Computed values

lead germanide (PbGe) in P63mc, keeping the SnGe lattice | DFT (r2SCAN) | mean nearest-neighbour distance: 2.649 Å | avg. NN distance at the Pb site (4 neighbors): 2.652 Å
NaTl-type LiCd in Fd-3m | DFT (PBEsol) (remark: without LO-TO splitting) | highest Γ-point phonon frequency: 334 1/cm
titanium molybdenum nitride (Ti3Mo2N5) in R-3m | PET-OMat-S (machine-learned potential) | V/N: 9.8 Å³/atom
beta-NbRu | SCAN | DOS within ~0.2 eV of EF: 1.520 states/eV per atom | average Fermi velocity: 3.474 10⁵ m/s
Ge2InScTe5 in P-3m1 | rev-vdW-DF2 | DOS within ~0.4 eV of EF: 0.284 states/eV per atom
niobium(V) oxide in Pbam | DFT (PBE) | first-shell Nb bond distance (max.): 2.106 Å
strontium tin titanium oxide (Sr2SnTiO6) in Amm2 | DFT (r2SCAN) (remark: doubtful: it includes the strain energy of another functional's geometry) | enthalpy of formation: -2.98 eV per atom
indium scandium oxide (InScO3) in P63/mmc, (0001) in-plane biaxial strain of -0.75% | MACE-MPA-0 (machine-learned potential) | V/N: 13.1 Å³/atom
manganese ruthenium oxide (MnRu2O4) in I41/amd | PBE+U | magnetization M: 0.54 μB per atom
CuZnSSe in P3m1, (10-10) in-plane biaxial strain of +2% | SevenNet-l3i5 (machine-learned potential) | V/N: 20.7 Å³/atom
D022 VPd3 in I4/mmm, -1.2% biaxial strain in the (001) plane | DFT (PBEsol) | DOS within ~0.2 eV of EF: 0.838 states/eV per atom | average Fermi velocity: 3.007 10⁵ m/s | degree of spin polarisation around EF: 19.81 % | maximum local spin moment: 0.351 μ_B | E_strain: 3.658 meV/atom | avg. in-plane stress (+ = tension): -3.380 GPa
VMn6Sn6 intermetallic in P6/mmm | DFT (PBE) | maximum local spin moment: 2.370 μ_B
CdZnPBr in Cm, keeping the FeZnPBr lattice | DFT (PBE) | DOS within ~0.4 eV of EF: 0.151 states/eV per atom
tungsten tin selenide (WSnSe4) in P-6m2 | DFT (LDA) | V/N: 22.3 Å³/atom
Zr3Ge3N8 in C2 | SevenNet-l3i5 (machine-learned potential) | V/N: 13.0 Å³/atom
PtFe intermetallic in Pm-3m, keeping the CoFe lattice | RPBE | DOS within ~0.2 eV of EF: 1.254 states/eV per atom | average Fermi velocity: 3.491 10⁵ m/s | degree of spin polarisation around EF: -63.15 % | maximum local spin moment: 2.647 μ_B [measured: unstrained PtFe (P4/mmm): ordered moment = 2.8 μB (for Fe)]
WMo3S6Se2 in Cm, at 6 GPa | HSE06@PBE | computed band gap Eg: 1.01 eV
trirutile lithium hexafluorotitanate, (001) in-plane biaxial strain of -4.5% | DFT (PBEsol) | V/N: 10.0 Å³/atom [measured: unstrained Li2TiF6 (P42/mnm): volume = 10.64 Å³/atom (diffraction)]
scandium gallium nitride (Sc2GaN3) in P-3m1, (0001) in-plane biaxial strain of +1% | DFT (PBEsol) | static dielectric constant κ: 49.0
InGaAlP3 in P3m1, +2.25% biaxial strain in the (11-20) plane, other dimensions held | DFT (PBEsol) | effective mass of electrons: 0.10 mₑ
Cu2SSe in P3m1, +1% biaxial strain in the (0001) plane | DFT (PBEsol) | DOS within ~0.4 eV of EF: 0.331 states/eV per atom | E_strain: 1.882 meV/atom | avg. in-plane stress (+ = tension): 1.813 GPa
TiNi in P4/nmm | vdW-DF2 (remark: doubtful: it includes the strain energy of another functional's geometry) | enthalpy of formation: -0.27 eV per atom [measured: TiNi (CsCl type, Pm-3m): formation enthalpy = -15.9 kcal/mol (298 K)]
cubic diamond (carbon) | DFT (PBEsol) (remark: without LO-TO splitting) | highest Γ-point phonon frequency: 1306 1/cm [measured: highest zone-centre phonon = 1332 cm⁻¹ (diamond, single crystal, T2g, Raman)]
platinum cobalt oxide (PtCoO2) in R-3m | DFT (r2SCAN) | V/N: 10.3 Å³/atom
Ir3AgCu4Al8 intermetallic in Cm, (100) in-plane biaxial strain of -1% | DFT (PBE) | DOS within ~0.4 eV of EF: 0.304 states/eV per atom | E_strain: 2.349 meV/atom | avg. in-plane stress (+ = tension): -2.353 GPa
molybdenum tin telluride (Mo3SnTe8), 2D form, both in-plane lattice constants changed by +2.4% | r2SCAN+rVV10 (remark: doubtful) | work function φ: 4.76 eV
hafnium tantalum zirconium silicide (HfTa2ZrSi4) in Pmm2 | DFT (LDA) | enthalpy of formation: -0.39 eV per atom
SnGe in P63mc | DFT (PBE) | elastic tensor component C44: 23.56 GPa | Poisson's ratio (Voigt–Reuss–Hill average): 0.241 | empirical Vickers hardness estimate: 4.335 GPa | longitudinal sound velocity vl (polycrystalline): 3.983 km s⁻¹ | shear sound speed (polycrystalline): 2.326 km s⁻¹ | Debye characteristic temperature from elastic data: 247.4 K
niobium tantalum oxide (NbTaO4) in Pmn21 | PET-MAD-S 1.6 (machine-learned potential) (remark: without LO-TO splitting) | highest Γ-point phonon frequency: 658 1/cm
SiGe in P-3m1 | DFT (PBE) | enthalpy of formation: 0.03 eV per atom
AgAl in R-3m, -1% uniaxial strain along [1-100] | EAM (force field) | E_strain: 0.537 meV/atom | uniaxial stress (tension positive): -1.055 GPa
NbSeTe in P-6m2, +2.25% shear strain between [11-20] and [0001] | PBE+D3(BJ) | mean nearest-neighbour distance: 2.691 Å | distance from niobium to the closest atom in its first coordination shell: 2.605 Å | first-shell Nb bond distance (max.): 2.782 Å